Simulation summary

ScInO$_{3}$ in R$\bar{3}$c | SevenNet-l3i5 (machine-learned potential) | G$_{VRH}$ 52.00 GPa | Young's modulus (Voigt–Reuss–Hill average) 137.8 GPa | elastic stiffness coefficient c$_{11}$ 247.9 GPa | elastic stiffness coefficient c$_{12}$ 163.1 GPa | elastic stiffness coefficient c$_{13}$ 73.43 GPa | elastic stiffness coefficient c$_{33}$ 151.4 GPa
Fe6AlSbN2 in Fm-3m | PET-OMat-S (machine-learned potential) | G$_{VRH}$ 94.54 GPa | Young's modulus (Voigt–Reuss–Hill average) 214.6 GPa
CrMn$_{3}$Ge$_{4}$ in R3 | PET-OMat-S (machine-learned potential) | G$_{VRH}$ 84.54 GPa | Young's modulus (Voigt–Reuss–Hill average) 205.5 GPa | elastic stiffness coefficient c$_{11}$ 230.0 GPa | elastic stiffness coefficient c$_{12}$ 60.92 GPa | elastic stiffness coefficient c$_{13}$ 66.36 GPa | elastic stiffness coefficient c$_{33}$ 236.7 GPa
ordered In$_{0.2}$Ga$_{0.8}$N in R3m | GFN1-xTB (tight binding) | G$_{VRH}$ 48.00 GPa | Young's modulus (Voigt–Reuss–Hill average) 123.1 GPa | elastic stiffness coefficient c$_{11}$ 163.3 GPa | elastic stiffness coefficient c$_{12}$ 60.55 GPa | elastic stiffness coefficient c$_{13}$ 54.81 GPa | elastic stiffness coefficient c$_{33}$ 183.0 GPa
Hf$_{3}$ZrC$_{3}$O in Pmmm | MACE-MPA-0 (machine-learned potential) | G$_{VRH}$ 162.0 GPa | Young's modulus (Voigt–Reuss–Hill average) 402.7 GPa | Poisson's ratio (Voigt–Reuss–Hill average) 0.243 | polycrystalline longitudinal sound velocity 6.495 km/s | isotropic aggregate V$_{S}$ 3.786 km/s | θ$_{D}$ from the mean sound velocity 539.3 K
ordered Sn$_{0.5}$Ge$_{0.5}$Se in P4/mmm | PET-OMAD-S (machine-learned potential) | G$_{VRH}$ 26.97 GPa | Young's modulus (Voigt–Reuss–Hill average) 70.80 GPa | elastic stiffness coefficient c$_{11}$ 97.39 GPa | elastic stiffness coefficient c$_{12}$ 71.99 GPa | elastic stiffness coefficient c$_{13}$ 19.22 GPa | elastic stiffness coefficient c$_{33}$ 150.6 GPa
AsB$_{3}$O$_{6}$ in C2 | PBEsol | G$_{VRH}$ 35.27 GPa | Young's modulus (Voigt–Reuss–Hill average) 86.86 GPa | Poisson's ratio (Voigt–Reuss–Hill average) 0.231 | polycrystalline longitudinal sound velocity 5.716 km/s | isotropic aggregate V$_{S}$ 3.380 km/s | θ$_{D}$ from the mean sound velocity 502.2 K
Cd$_{7}$S$_{5}$Se$_{2}$ in R3m | PET-MAD-S 1.6+D3(BJ) (machine-learned potential) | G$_{VRH}$ 14.43 GPa | Young's modulus (Voigt–Reuss–Hill average) 40.01 GPa | elastic stiffness coefficient c$_{11}$ 84.29 GPa | elastic stiffness coefficient c$_{12}$ 49.36 GPa | elastic stiffness coefficient c$_{13}$ 43.51 GPa | elastic stiffness coefficient c$_{33}$ 88.58 GPa
Cd$_{2}$ZnS$_{2}$Se in P3m1 | PBE | G$_{VRH}$ 19.19 GPa | Young's modulus (Voigt–Reuss–Hill average) 51.39 GPa | elastic stiffness coefficient c$_{11}$ 80.34 GPa | elastic stiffness coefficient c$_{12}$ 37.98 GPa | elastic stiffness coefficient c$_{13}$ 36.28 GPa
W$_{2}$NbCN$_{2}$ in Pm | MACE-MPA-0 (machine-learned potential) | G$_{VRH}$ 63.18 GPa | Young's modulus (Voigt–Reuss–Hill average) 176.9 GPa
InGa$_{2}$P$_{3}$ in P3m1 | GFN1-xTB (tight binding) | G$_{VRH}$ 34.84 GPa | Young's modulus (Voigt–Reuss–Hill average) 89.84 GPa | elastic stiffness coefficient c$_{11}$ 120.4 GPa | elastic stiffness coefficient c$_{12}$ 46.56 GPa | elastic stiffness coefficient c$_{13}$ 42.01 GPa | elastic stiffness coefficient c$_{33}$ 138.6 GPa
HfZrSn$_{2}$O$_{8}$ in P2 | MACE-MPA-0 (machine-learned potential) | G$_{VRH}$ 69.69 GPa | Young's modulus (Voigt–Reuss–Hill average) 181.7 GPa | Poisson's ratio (Voigt–Reuss–Hill average) 0.304 | polycrystalline longitudinal sound velocity 5.926 km/s | isotropic aggregate V$_{S}$ 3.147 km/s | θ$_{D}$ from the mean sound velocity 451.3 K
W2CrOsO12 in Imm2 | PET-OMat-S (machine-learned potential) | G$_{VRH}$ 97.79 GPa | Young's modulus (Voigt–Reuss–Hill average) 239.6 GPa | Poisson's ratio (Voigt–Reuss–Hill average) 0.225 | polycrystalline longitudinal sound velocity 6.798 km/s | isotropic aggregate V$_{S}$ 4.048 km/s | θ$_{D}$ from the mean sound velocity 554.3 K
ReO3-type WO$_{3}$ | PBE | G$_{VRH}$ 125.9 GPa | Young's modulus (Voigt–Reuss–Hill average) 319.8 GPa | energy per atom referenced to the P6/mmm structure -2.54 meV/atom | Poisson's ratio (Voigt–Reuss–Hill average) 0.270 | polycrystalline longitudinal sound velocity 7.654 km/s
CuAu-ordered In$_{0.5}$Ga$_{0.5}$Sb | PET-OMAD-S+D3(BJ) (machine-learned potential) | G$_{VRH}$ 23.32 GPa | Young's modulus (Voigt–Reuss–Hill average) 60.63 GPa | elastic stiffness coefficient c$_{11}$ 88.73 GPa | elastic stiffness coefficient c$_{12}$ 22.99 GPa | elastic stiffness coefficient c$_{13}$ 40.23 GPa | elastic stiffness coefficient c$_{33}$ 70.67 GPa
MoPb2 in P6222 | r2SCAN | G$_{VRH}$ 43.80 GPa | Young's modulus (Voigt–Reuss–Hill average) 114.5 GPa | elastic stiffness coefficient c$_{11}$ 136.9 GPa | elastic stiffness coefficient c$_{12}$ 61.88 GPa | elastic stiffness coefficient c$_{13}$ 77.07 GPa | elastic stiffness coefficient c$_{33}$ 213.3 GPa
rock salt PbSe | MACE-MPA-0 (machine-learned potential) | G$_{VRH}$ 22.02 GPa | Young's modulus (Voigt–Reuss–Hill average) 56.55 GPa | elastic stiffness coefficient c$_{11}$ 97.29 GPa | elastic stiffness coefficient c$_{12}$ 16.83 GPa | elastic stiffness coefficient c$_{44}$ 14.36 GPa | Poisson's ratio (Voigt–Reuss–Hill average) 0.284 [lab value: shear modulus = 25.3 GPa (rock salt, ultrasonic sound velocity), Young's modulus = 65.2 GPa (rock salt, ultrasonic sound velocity), C11 = 123.7 GPa (rock salt, 298 K), C12 = 19 GPa (300 K), C44 = 15.53 GPa (cubic, single crystal, 298 K), Poisson's ratio = 0.291 (isotropic average of measured elastic constants)]
NbSi$_{4}$CGe$_{4}$ in R3m | MACE-MPA-0 (machine-learned potential) | G$_{VRH}$ 19.50 GPa | Young's modulus (Voigt–Reuss–Hill average) 53.72 GPa | elastic stiffness coefficient c$_{11}$ 90.12 GPa | elastic stiffness coefficient c$_{12}$ 57.38 GPa | elastic stiffness coefficient c$_{13}$ 57.56 GPa | elastic stiffness coefficient c$_{33}$ 150.0 GPa
BaBiO$_{2}$Cl in Cmcm, lattice parameters set to PbBiO$_{2}$Cl values | PET-MAD-S 1.6 (machine-learned potential) | G$_{VRH}$ 24.08 GPa | Young's modulus (Voigt–Reuss–Hill average) 64.97 GPa
Cs2Zn3N2S in P6/mmm | PET-OMat-S (machine-learned potential) | G$_{VRH}$ 9.58 GPa | Young's modulus (Voigt–Reuss–Hill average) 25.74 GPa | elastic stiffness coefficient c$_{11}$ 85.13 GPa | elastic stiffness coefficient c$_{12}$ 67.42 GPa | elastic stiffness coefficient c$_{13}$ 2.02 GPa | elastic stiffness coefficient c$_{33}$ 21.34 GPa
ordered Sn$_{0.375}$Si$_{0.625}$ in P$\bar{4}$3m | r2SCAN | G$_{VRH}$ 46.97 GPa | Young's modulus (Voigt–Reuss–Hill average) 115.4 GPa | elastic stiffness coefficient c$_{11}$ 117.0 GPa | elastic stiffness coefficient c$_{12}$ 47.56 GPa | elastic stiffness coefficient c$_{44}$ 57.53 GPa
SnPbSi14 in P-42m | PBEsol (remark: doubtful) | G$_{VRH}$ 45.07 GPa | Young's modulus (Voigt–Reuss–Hill average) 114.3 GPa | elastic stiffness coefficient c$_{11}$ 130.1 GPa | elastic stiffness coefficient c$_{12}$ 58.41 GPa | elastic stiffness coefficient c$_{13}$ 57.78 GPa | elastic stiffness coefficient c$_{33}$ 130.6 GPa
BiIn2GaO6 in R3 | SevenNet-l3i5 (machine-learned potential) | G$_{VRH}$ 50.44 GPa | Young's modulus (Voigt–Reuss–Hill average) 135.6 GPa | elastic stiffness coefficient c$_{11}$ 242.0 GPa | elastic stiffness coefficient c$_{12}$ 132.0 GPa | elastic stiffness coefficient c$_{13}$ 102.6 GPa | elastic stiffness coefficient c$_{33}$ 177.2 GPa
zinc blende TiC in F$\bar{4}$3m | PET-OMat-S (machine-learned potential) | G$_{VRH}$ 50.42 GPa | Young's modulus (Voigt–Reuss–Hill average) 136.8 GPa | elastic stiffness coefficient c$_{11}$ 204.5 GPa | elastic stiffness coefficient c$_{12}$ 136.2 GPa | elastic stiffness coefficient c$_{44}$ 65.44 GPa | Poisson's ratio (Voigt–Reuss–Hill average) 0.357 [lab value: TiC (Fm-3m): shear modulus = 186 GPa (single crystal, 298 K, carbon-deficient, C/Ti 0.91), Young's modulus = 450 GPa; TiC (rock salt, Fm-3m): Poisson's ratio = 0.182]